HSE06@PBE predicts that Ge5SiN8 (R-3m) (-1.2% uniaxial strain along [1-100]) has a theoretical smallest direct gap of 3.328 eV.

DFT (LDA) gives CdZn₃S₂Se₂ (P3m1) a theoretical smallest direct gap of 0.465 eV.

DFT-HSE06 predicts that tetragonal Ru₂Ge₃ has a theoretical smallest direct gap of 0.779 eV. As measured, Ru2Ge3 (P-4c2) has a band gap of 0.34 eV (high-temperature, thermal gap).

DFT-PBE predicts that BaSrTi₂O₆ (Pm) (at 6 GPa) has a theoretical smallest direct gap of 2.327 eV. Experimentally, BaSrTi2O6 (alloy, Pm-3m) has a smallest direct gap of 3.96 eV (film, optical transmittance).

HSE06@PBE gives Ge4SSe3 (P21) (+2.4% uniaxial strain along [010]) a theoretical smallest direct gap of 1.528 eV.

GW (G₀W₀@PBE) gives CdSnGe2O7 (C2) a theoretical smallest direct gap of 3.871 eV.

PBE0 gives AlB₃N₄ (P6̄m2) (at 6 GPa) a theoretical smallest direct gap of 5.734 eV.

GLLB-SC gives orthorhombic GeSe (-2.4% biaxial strain in the (100) plane) a theoretical smallest direct gap of 0.943 eV. Experimentally, unstrained GeSe (orthorhombic layered, Pnma) has a smallest direct gap of 1.21 eV (300 K, photoreflectance).

DFT-r2SCAN predicts that La4Y2O9 (C2/m) (-2.25% biaxial strain in the (100) plane) has a theoretical smallest direct gap of 4.283 eV.

AM05 gives rock-salt BaS (Fm3̄m) (+2% uniaxial strain along [110], other dimensions held) a theoretical smallest direct gap of 2.466 eV. In experiments on unstrained BaS (NaCl structure, Fm-3m), the smallest direct gap is 3.94 eV (2 K, at X).

DFT (LDA) gives HfS₂ (P3̄m1) (on the lattice of HfSe2) a theoretical smallest direct gap of 1.772 eV.

DFT-PBEsol predicts that SnGe₃Si₂N₈ (Pm) (+2% biaxial strain in the (001) plane) has a theoretical smallest direct gap of 2.017 eV.

WC gives a two-dimensional (2D) nanosheet of ZrPtS₂Se₂ (+1.5% uniaxial strain along a shortest lattice vector) a theoretical smallest direct gap of 1.031 eV.

HSE06@PBE predicts that Cd₂SnZnO₄ (Pmm2) has a theoretical smallest direct gap of 2.383 eV.

r²SCAN0 gives SrTiO₃ (R3m) a theoretical smallest direct gap of 5.122 eV. As measured, SrTiO3 (cubic perovskite, Pm-3m) has a smallest direct gap of 3.75 eV (Γ-Γ).

HSE06@PBE predicts that BPO₄ (P1) (-3% biaxial strain in the (001) plane) has a theoretical smallest direct gap of 7.834 eV.